Calculated properties

formula & space group & system & method & remark & result & experiment \\
\hline
Ge3Te4 & R-3m & - & LDA (VWN) & doubtful & N(E) within ~0.2 eV of EF 0.546 states/eV per atom & - \\
Hf3TiS5Se3 & Cm & sheet, 1 layer & mBEEF & - & CBM depth below vacuum 5.58 eV & - \\
MgFe2 & Fd-3m & neutral Fe vacancy, 24-atom cell, Mg-rich & SevenNet-l3i5 (machine-learned potential) & - & ΔEf 0.84 eV & - \\
GaZnPdRu & F4̄3m, cubic & - & PET-MAD-S 1.6 (machine-learned potential) & - & bulk elastic modulus 184 GPa & - \\
2H-tin(IV) sulfide & - & neutral Sn monovacancy, Sn-rich limit, 27-atom supercell & r2SCAN+D3(BJ) & - & ΔEf 6.39 eV & - \\
Sc₈P₃S₄O & R3̄m, rhombohedral & C-for-P substitution, 1-in-6 replacement & PBEsol & - & N(E) within ~0.4 eV of EF 0.364 states/eV per atom & - \\
Al₂GaN₃ & P31m, trigonal & P-for-N substitution (next to 2 Al and 2 Ga), 1-in-18 replacement & mBEEF & - & calculated largest gap near EF 3.116 eV; calculated energy of the lowest unoccupied state relative to the highest occupied state 3.116 eV & Al2GaN3 (alloy, P63mc): band gap = 4.87 eV (film, optical transmittance and reflectance) \\
IrBa₂O₄ & I4/mmm, tetragonal & Lu-for-Ba substitution, 1-in-10 replacement & PBEsol & - & ΔE_sub -0.93 eV & - \\
orthorhombic gersdorffite (nickel sulfarsenide) & - & (010) slab, t_film = 11.2 Å & BEEF-vdW & doubtful: it includes the strain energy of another functional's geometry & specific surface energy 0.64 J/m² & - \\
Ag₃AsSe₄ & P4̄3m, cubic & - & optB86b-vdW & - & N(E) within ~0.4 eV of EF 0.433 states/eV per atom & - \\
InGa3Al2As6 & P1 & neutral As vacancy (site 6 of 6), 24-atom cell & LDA & - & calculated energy of the lowest unoccupied state relative to the highest occupied state 0.000 eV & - \\
(101)-oriented scheelite-type calcium molybdate surface & I4₁/a, tetragonal & t_film = 14.2 Å & HSE06 & - & ⟨dNN⟩ 1.860 Å; film thickness measured between the outermost atomic centers 13.30 Å; separation of the closest pair of atoms 1.730 Å & - \\
NiAs-type scandium monotelluride & P6₃/mmc, hexagonal & B-for-Te substitution, doped with 25% boron & LDA & - & N(E) within ~0.4 eV of EF 0.800 states/eV per atom & - \\
MnNiSn & F-43m & (110) surface, 6.1 Å film & r2SCAN & - & N(E) within ~0.2 eV of EF 0.477 states/eV per atom; largest local magnetic moment (spin contribution) 4.167 μB & - \\
(100)-oriented Sn₂HfGeO₈ surface & Cmmm, orthorhombic & t_film = 9.9 Å & HSE06 & - & CBM depth below vacuum 5.22 eV & - \\
magnesium gallate (MgGa₂O₄) & R3m, rhombohedral & - & GW (G0W0@HSE06) & - & calculated band gap 5.38 eV & - \\